r²SCAN predicts that Heusler Ni2NbGa (Fm-3m) has a lattice constant a of 5.939 angstrom. In the lab, Ni2NbGa (Fm-3m) shows a = 5.956 Å (experimental value quoted from Waki et al.).

HSE06 predicts that NaAsS2 (P21/c) has a lattice constant a of 5.959 angstrom, a lattice constant b of 11.627 angstrom, a lattice constant c of 5.585 angstrom and a ∠(a, c) of 89.94 degrees.

HSE06+D3 gives rock-salt KBr (Fm-3m) a lattice constant a of 6.484 angstrom. When it is measured, a = 6.59 Å (298 K).

vdW-DF3-opt2 predicts that LiV3O8 (P21/m) has a lattice constant a of 6.643 angstrom, a lattice constant b of 3.555 angstrom, a lattice constant c of 11.736 angstrom and a ∠(a, c) of 104.40 degrees.

r²SCAN predicts that In4Se3 (Pnnm) has a lattice constant a of 12.475 angstrom, a lattice constant b of 15.627 angstrom and a lattice constant c of 4.109 angstrom. When it is measured, a = 15.297, b = 12.308, c = 4.081 Å (orthorhombic layered, X-ray diffraction, on the paper's own axes).

vdW-DF2 predicts that YFe3 (R-3m) has a lattice constant a of 5.212 angstrom and a lattice constant c of 24.757 angstrom. Experimentally, YFe3 (R-3m) has a = 5.133, c = 24.6 Å (PuNi3 type).

vdW-DF3-opt2 gives Sm2Ti2O5S2 (I4/mmm) a lattice constant a of 3.813 angstrom and a lattice constant c of 23.032 angstrom. In experiments on Sm2Ti2O5S2 (I4/mmm), a = 3.819, c = 22.964 Å (diffraction).

optB86b-vdW gives marcasite-type OsSb2 a lattice constant a of 5.989 angstrom, a lattice constant b of 6.736 angstrom and a lattice constant c of 3.235 angstrom. When OsSb2 (Pnnm) is measured, a = 5.912, b = 6.653, c = 3.196 Å (diffraction, on the paper's own axes).

PBE predicts that pyrite-type PtSb2 has a lattice constant a of 6.553 angstrom. Experiment gives it a = 6.43 Å (powder X-ray diffraction with silicon standard).

PBEsol predicts that trigonal Te has a lattice constant a of 4.314 angstrom and a lattice constant c of 5.955 angstrom. Experimentally, Te (P3121) has a = 4.457, c = 5.927 Å (A8 (Se type), hexagonal, 298 K).

HSE06+D3 gives rock-salt NbC a lattice constant a of 4.409 angstrom. As measured, it has a = 4.47 Å (fcc, 298 K).

B3LYP predicts that NaSmP2S6 (P21/c) has a lattice constant a of 12.254 angstrom, a lattice constant b of 7.434 angstrom, a lattice constant c of 11.334 angstrom and a ∠(a, c) of 110.73 degrees.

HSE06+D3 gives theta-CuAl2 (I4/mcm) a lattice constant a of 5.898 angstrom and a lattice constant c of 4.819 angstrom. In the lab, it shows a = 6.05 Å (C16).

rVV10 predicts that Zn3In2S6 (P3m1) has a lattice constant a of 3.920 angstrom and a lattice constant c of 18.491 angstrom. In experiments on it, a = 3.87, c = 18.9 Å (X-ray diffraction).

revPBE gives Ba3MgNb2O9 (P-3m1) a lattice constant a of 5.867 angstrom and a lattice constant c of 7.199 angstrom. Measurements on Ba3MgNb2O9 (P-3m1) find a = 5.774, c = 7.087 Å (diffraction).

revPBE+D3 gives skutterudite IrSb3 a lattice constant a of 9.245 angstrom. In experiments on IrSb3 (Im-3), a = 9.25 Å (skutterudite).